First-principles data

Calculations on the (010) surface of Ba2MgAl2As4 (C2/m) (8.1 Å film) with r²SCAN yield a CBM depth below vacuum of 2.98 eV.

With PET-OMAD-S (machine-learned potential), we obtain for a neutral vacancy on the In sublattice (13-fold site) in monoclinic Ag4 Cu1 In1 (No. 8) (pure-element reservoirs, 36-atom supercell) a defect formation enthalpy ΔH_f of 1.05 eV.

Calculations on monoclinic As1 Cl1 Mg1 O4 Pb1 (No. 15) with HSE06 yield a D_calc of 5.234 g/cm3, a mean distance to the closest neighbouring atom of 1.931 Å, a lattice parameter a of 7.093 Å, a unit-cell parameter b of 9.604 Å, a c-axis length of 8.166 Å and a β (conventional cell) of 112.2 degrees.

With TM, we obtain for tetragonal Ca4 N1 Sn2(001) surface (No. 141) (t_film = 21.5 Å) a near-Fermi-level density of states (DOS, window half-width ≈ 0.2 eV) of 0.574 states/eV per atom.

With sX-LDA, we obtain for α-PbO2-type magnesium fluoride a calculated smallest direct gap of 9.558 eV. In experiments on MgF2 (P42/mnm), the band gap is 12.4 eV (reflectance).

With r²SCAN, we obtain for tetragonal C4 Ge2 Si1 Sn1 (No. 82) an E_onset (α = 10 μm⁻¹) of 3.981 eV, a R at 589 nm of 24.13 %, a n at 589 nm of 2.931, an optical extinction coefficient at a wavelength of 589 nm of 0.006, a n at 193 nm of 3.465 and an optical extinction coefficient at a wavelength of 193 nm of 2.877.

Calculations on triclinic Al1 In1 Se2(110) surface (No. 2) (t_film = 14.1 Å) with HSE06 yield a CBM depth below vacuum of 3.78 eV.

With HSE06, we obtain for hexagonal Ge6 Ni6 Y1 (No. 191) a near-Fermi-level density of states (DOS, window half-width ≈ 0.4 eV) of 0.326 states/eV per atom.

With SCAN+rVV10, we obtain for tetragonal As1 Fe1 K1(100) surface (No. 129) (t_film = 9.6 Å) a net spin moment of 0.75 Bohr magnetons per atom.

With GGA-PBEsol, we obtain for Hg substituting for Ga in UCoGa (P-62m) (11.1% Hg) a near-Fermi-level density of states (DOS, window half-width ≈ 0.4 eV) of 1.543 states/eV per atom, a spin polarisation in the vicinity of the Fermi level of 37.88 %, a net spin magnetization integrated over the cell of 8.665 μB and a maximum site-projected spin moment of 1.158 μB.

Calculations on an Au-on-In substitution in corundum-type indium oxide (25% Au doping) with GGA-PBEsol yield a net spin magnetization integrated over the cell of 1.987 μB and a maximum site-projected spin moment of 0.825 μB.

With r²SCAN, we obtain for H substituting for O in rutile VO2 (P42/mnm) (1 in 16) a lattice parameter a of 4.549 Å, a c-axis length of 2.840 Å, an avg. dopant–NN distance (3 neighbors) of 2.053 Å and a per-atom volume change ΔV/V_0 of 0.766 %.

With r2SCAN+SOC, we obtain for a Zn-on-Al substitution (12-fold site) in orthorhombic Al4 Cu1 Pd1 Y2 (No. 38) (substitution level 1/16) (remark: doubtful: it includes the strain energy of another functional's geometry) a substitutional energy of 0.37 eV.

With rVV10, we obtain for a neutral vacancy on the Mo sublattice (site 1 of 2) in trigonal Mo2 Te8 V1 W1 (No. 156) (36-site supercell) (remark: doubtful) a net spin magnetization integrated over the cell of 2.902 μB.

Calculations on a Zn-on-In substitution in tetragonal Hf1 In2 Pd1 (No. 123) (substitution level 1/16) with r²SCAN yield a substitutional energy of 0.26 eV.

Calculations on a sheet of WMo3ReS10 (Cm) (2 layers) with BEEF-vdW yield a calculated E_gap of 0.00 eV.

With r²SCAN, we obtain for hexagonal Fe1 Ge3 Mn5 (No. 193) a lattice parameter a of 7.354 Å and a c-axis length of 5.287 Å.

Calculations on tetragonal La2 Pt2 Y1 (No. 127) with vdW-DF-C09 yield a near-Fermi-level density of states (DOS, window half-width ≈ 0.4 eV) of 0.961 states/eV per atom.

With rVV10, we obtain for a Si-on-B substitution (site 1 of 2) in monoclinic boron disulfide (BS2) (No. 14) (substitution level 1/16) a net spin magnetization integrated over the cell of 1 μB and a maximum site-projected spin moment of 0.126 μB.

With HSE06, we obtain for an In-on-Sn substitution in tetragonal Al1 La9 Sn2 (No. 123) (substitution level 1/4) a near-Fermi-level density of states (DOS, window half-width ≈ 0.4 eV) of 0.974 states/eV per atom.

Calculations on Si substituting for Ge in DyNi2Ge2 (I4/mmm) (25% Si) with HSE06 yield a near-Fermi-level density of states (DOS, window half-width ≈ 0.4 eV) of 0.435 states/eV per atom, a spin polarisation in the vicinity of the Fermi level of -5.71 %, a net spin magnetization integrated over the cell of 10.25 μB and a maximum site-projected spin moment of 5.064 μB.

Calculations on trigonal Al8 Ca1 Sr3 (No. 156) with LAK yield a near-Fermi-level density of states (DOS, window half-width ≈ 0.4 eV) of 0.442 states/eV per atom.

With r2SCAN+SOC, we obtain for M-gadolinium tantalate a calculated largest E_g near the Fermi energy of 4.400 eV and a calculated energy gap between occupied and unoccupied states of 4.400 eV.

With BEEF-vdW, we obtain for tetragonal Na2 Rb1 Se4 Ta1(100) surface (No. 121) (t_film = 7.5 Å) a calculated E_gap of 2.15 eV.

With HSE06, we obtain for a Cr-on-Nb substitution in trigonal niobium monosulfide (NbS) (No. 156) (substitution level 1/18) a substitutional energy of 0.57 eV.

With GGA-PBEsol, we obtain for a film with its surfaces parallel to the (010) planes of Ga3 Mg2 Ni1 (with a thickness of about 8 Å, orientation given in the ordered crystal's own axes) (remark: doubtful) a near-Fermi-level density of states (DOS, window half-width ≈ 0.2 eV) of 0.393 states/eV per atom.

Calculations on an As-on-Ge substitution (site 1 of 5) in triclinic C3 Ge5 Si4 Sn4 (No. 1) (substitution level 1/10) with HSE12s yield a near-Fermi-level density of states (DOS, window half-width ≈ 0.4 eV) of 0.108 states/eV per atom.

Calculations on a Nb-on-Ta substitution in rhombohedral C2 Hf1 Ta1 (No. 166) (substitution level 1/7) with PET-OMat-S (machine-learned potential) yield a substitutional energy of 0.31 eV.

With GGA-PBEsol, we obtain for the (010) surface of Fe2HfSi2 (Pbcm) (6.9 Å film) (remark: doubtful) a mean distance to the closest neighbouring atom of 2.345 Å, a distance between the top and bottom atomic planes of the slab of 6.357 Å and a shortest interatomic contact of 2.207 Å.

Calculations on Cs2MgBr4 (I4/mmm) with r2SCAN+SOC (remark: doubtful: it includes the strain energy of another functional's geometry) yield a formation enthalpy of -2.03 eV/atom.

Calculations on orthorhombic C2 Ge1 Si3(100) surface (No. 31) (t_film = 9.3 Å) with HSE06 yield a calculated smallest direct gap of 0.964 eV.

With rVV10, we obtain for neutral antisite S on the Sn sublattice (site 1 of 4) in monoclinic S7 Sn4 Te1 (No. 6) (pure-element reservoirs, 24-atom supercell) a defect formation enthalpy ΔH_f of 2.13 eV.